Within rSCAN, KRb3Ge2As4 (Cm) (remark: doubtful: it includes the strain energy of another functional's geometry) is found to have a heat of formation of -0.5 eV per atom.
Within DFT (LDA), Ca5BaSi2O2 (Imm2) (remark: doubtful: it includes the strain energy of another functional's geometry) is found to have a heat of formation of -1.6 eV per atom.
Ga4InAsP4 (R3m) was studied in PET-OMat-S (machine-learned potential), where its heat of formation equals -0.3 eV per atom.
Within PET-OMat-S (machine-learned potential), RhTaGe (F-43m) is found to have a mean atomic volume of 18 Å3/atom.
Al3InP2As2 (P-4m2) was studied in DFT-PBEsol, where its frequency of the lowest Γ-point optical mode (negative values denote imaginary frequencies) equals 56.48 cm-1, its mean phonon thermal conductivity κ_ph at a temperature of 300 K equals 16.41 W m⁻¹ K⁻¹, its phonon thermal conductivity κ_ph in the plane normal to c at 300 K equals 19.69 W m⁻¹ K⁻¹, its c-axis lattice thermal conductivity at 300 K equals 9.859 W m⁻¹ K⁻¹ and its orientation-averaged phonon thermal conductivity at 300 K for isotopically pure material equals 16.43 W m⁻¹ K⁻¹.
Within PET-OMAD-S (machine-learned potential), WScMg2SO5 (P1) is found to have a G_H of 53.52 GPa, a VRH Young's modulus of 142.6 GPa, a highest phonon frequency at q = 0 for the cell used in the calculation of 702.3 cm-1, an enthalpy of mixing ΔH_mix from the R3 end members Mg2ScWO6 and Mg2ScWS6 of 65.08 meV/atom, a Voigt-Reuss-Hill Poisson ratio ν_VRH of 0.332 and a longitudinal sound velocity v_l (polycrystalline) of 6.347 km s⁻¹.
Within DFT (r2SCAN), CaSbO2Cl (P2_1/m) ((001) biaxial strain, ε = -1%) is found to have a mean atomic volume of 19 Å3/atom.
BiCs2SbN2 (Cm) was studied in hybrid DFT (HSE06) (remark: doubtful: it relaxed to a cell whose proportions differ from the given one's by over 8%), where its calculated E_g equals 0.0 eV.
Measurements on V3Au (Pm-3n) find a = 4.88 Å (A15). Within DFT (r2SCAN), A15 V3Au (Pm-3n) is found to have a cell length a of 4.840 Å, a crystal density of 10.25 g cm⁻³, a ⟨d_NN⟩ of 2.491 Å, a shortest V–X distance (X in the first shell) of 2.420 Å and a longest V bond length in the first coordination shell of 2.964 Å.
Al2GaInN4 (I-42m) ((001) biaxial strain, ε = +2.4%) was studied in DFT (r2SCAN), where its out-of-plane strain ε_⊥ for the (001) orientation equals -2.953 %.
Pd5Mg (Cmmm) ((001) biaxial strain, ε = -1.2%) was studied in PET-MAD-S 1.6 (machine-learned potential) (remark: without LO-TO splitting), where its ω_max(Γ) equals 276 cm-1.
Experimentally, BiScO3 (C2) has a volume of 13.73 Å³/atom (diffraction). BiScO3 (C2/m) was studied in MACE-MPA-0 (machine-learned potential), where its mean atomic volume equals 15 Å3/atom.
In the lab, Ir3Ta (Pm-3m) at ambient pressure shows a = 3.886 Å (diffraction) and a density of 20.6 g/cm³ (approximate). L12 Ir3Ta (at p = 6 GPa) was studied in DFT (r2SCAN), where its cell length a equals 3.877 Å, its crystal density equals 21.59 g cm⁻³, its ⟨d_NN⟩ equals 2.741 Å, its shortest Ir–X distance (X in the first shell) equals 2.741 Å, its longest Ir bond length in the first coordination shell equals 2.741 Å and its (V − V_0)/V_0 equals -1.635 %.
GaLiCs2F6 (Fm-3m) was studied in SevenNet-0 (machine-learned potential), where its heat of formation equals -2.8 eV per atom.
infinite-layer CuCaO2 ((110) biaxial strain, ε = -0.8%) was studied in DFT-PBEsol, where its mean atomic volume equals 11 Å3/atom.
Within SevenNet-0 (machine-learned potential), SnGe8Pb3 (Pmm2) (remark: doubtful: it relaxed to a cell whose proportions differ from the given one's by over 8%) is found to have a mean atomic volume of 29 Å3/atom.
Within DFT-PBEsol, TiZr2Y3N6 (C2/m) is found to have a compression modulus of 218 GPa.
Within PET-MAD-S 1.6 (machine-learned potential), Al4BP5 (I-4m2) is found to have a heat of formation of -0.5 eV per atom.
Cd2Ge2AsP3 (C2) (-2% uniaxial strain along [100]) was studied in r2SCAN+rVV10, where its mean atomic volume equals 23 Å3/atom.
Al2GaAs2Sb (Imm2) ((010) biaxial strain, ε = +2.4%) was studied in PET-OMAD-S (machine-learned potential), where its strain energy equals 10.92 meV/atom and its direction-averaged in-plane stress σ_ip (positive for tension) equals 2.855 GPa.
2H-tungsten ditelluride (uniaxially strained by -0.8% along [0001]) was studied in r2SCAN+rVV10, where its mean transverse normal strain equals 0.055 %.
Y2SiGeO7 (P2_1/m) was studied in DFT-PBEsol, where its longitudinal sound velocity v_l (polycrystalline) equals 6.280 km s⁻¹, its polycrystalline transverse sound velocity equals 3.473 km s⁻¹ and its Debye temperature from elastic wave velocities equals 488.6 K.
Within MACE-MPA-0 (machine-learned potential), Pt2Cl5F3 (Cm) is found to have a G_H of 13.79 GPa, a VRH Young's modulus of 34.92 GPa, a Voigt-Reuss-Hill Poisson ratio ν_VRH of 0.266, a longitudinal sound velocity v_l (polycrystalline) of 2.866 km s⁻¹, a polycrystalline transverse sound velocity of 1.618 km s⁻¹ and a Debye temperature from elastic wave velocities of 198.4 K.
Hf4SiC2P (P-6m2) was studied in DFT-PBEsol, where its electrical resistivity at 300 K equals 30 uOhm cm.